Calculated properties

HSE run on Mg2PtCu (space group P4/mmm) finished: volume = 15.6 Å³ per atom
DFT-LDA run on CrWTa4 (space group P4/mmm) finished: volume = 15.8 Å³ per atom
PET-MAD-S 1.6 (machine-learned potential) run on InCuPt2 (space group Cmmm) finished: volume = 15.5 Å³ per atom
N12 run on HgTlCsS2 (space group P2/c) finished: volume = 38.7 Å³ per atom
r²SCAN+SOC run on RuAl (ruthenium aluminide) (space group Pm) finished: volume = 13.7 Å³ per atom [experimental value: RuAl (Pm-3m): volume 13.39 Å³/atom (diffraction)]
HISS run on Sn3As2S6 (space group P-3) finished: volume = 25.5 Å³ per atom
GGA-PBEsol run on Ga5Zn3 (space group R-3m) finished: volume = 16.5 Å³ per atom
r²SCAN run on RhRuMo3Nb3 (space group Pmm2) finished: volume = 16.1 Å³ per atom
BEEF-vdW run on VLiTe2 (space group P63/mmc), +2% (0001) biaxial strain finished: volume = 22.5 Å³ per atom
GGA-PBEsol run on HgCd2Mg2SeTe4 (space group Cm), -3% (010) biaxial strain finished: volume = 31.6 Å³ per atom
PET-OMAD-S+D3(BJ) (machine-learned potential) run on C2ClNO (space group P-1) finished: volume = 17.1 Å³ per atom
GGA-PBEsol run on Sr3Ba3As2PBr3 (space group Cm) finished: volume = 34.1 Å³ per atom
SevenNet-0+D3(BJ) (machine-learned potential) run on InZnAgSe3 (space group Cm) finished: volume = 26.0 Å³ per atom
TM run on GaTi4N2S (space group P-6m2) finished: volume = 12.5 Å³ per atom
r²SCAN run on ZnCd5SeS3Te2 (space group Cm), -2% (010) biaxial strain finished: volume = 27.5 Å³ per atom
r²SCAN+D3(BJ)-ATM run on NaGeH3 (germylsodium) (space group P21/m) finished: volume = 13.4 Å³ per atom
r²SCAN+D3(BJ) run on Al2GaBN4 (space group I-4), at p = 8 GPa finished: volume = 9.0 Å³ per atom
rVV10 run on Bi2Se3 (bismuth selenide) (space group C2/m) finished: volume = 30.0 Å³ per atom [experimental value: Bi2Se3 (R-3m): volume 28.38 Å³/atom (diffraction)]
PBEsol+D3(BJ) run on Cd3Te2Se (space group Cmc21) finished: volume = 31.1 Å³ per atom
TM run on AlB2-type LuB2 (space group P6/mmm) finished: volume = 10.8 Å³ per atom [experimental value: volume 11.26 Å³/atom (diffraction)]
r²SCAN run on GaAl3N4 (space group P-4m2), +2% biaxial strain in the (100) plane finished: volume = 11.0 Å³ per atom
GGA-PBEsol run on KNbO3 (potassium niobate) (space group P4mm), uniaxially strained by -3% along [001] finished: volume = 12.6 Å³ per atom [experimental value: unstrained KNbO3 (P4mm): volume 12.98 Å³/atom (diffraction)]
GGA-PBEsol run on GaAl3Mg4As4O4 (space group P1) finished: volume = 16.6 Å³ per atom
HSE run on ordered Sc0.5Al0.5N (space group P4/mmm), +1.2% (001) biaxial strain finished: volume = 10.1 Å³ per atom
GGA-PBEsol run on NiGeF6 (space group R-3) finished: volume = 11.6 Å³ per atom
DFT-LDA run on perovskite KMgF3 (space group Pm-3m) finished: volume = 11.9 Å³ per atom [experimental value: volume 12.67 Å³/atom (diffraction)]
r²SCAN run on Pt4MoZr (space group Pmmm) finished: volume = 16.0 Å³ per atom
GGA-PBEsol run on ZrAl2O5 (space group Cmcm), +1% (001) biaxial strain finished: volume = 11.2 Å³ per atom
DFT-LDA run on Mg2BaSb2 (space group Fddd) finished: volume = 31.3 Å³ per atom [experimental value: Mg2BaSb2 (P-3m1): volume 31.92 Å³/atom (diffraction)]
SCAN run on ordered Hf0.75Ti0.25N (space group P4/mmm) finished: volume = 11.0 Å³ per atom
rev-vdW-DF2 run on rock-salt ScS (space group Fm-3m) finished: volume = 17.4 Å³ per atom [experimental value: volume 17.23 Å³/atom (diffraction)]
r²SCAN run on Ga2CuPt4Y (space group P4/mmm) finished: volume = 15.7 Å³ per atom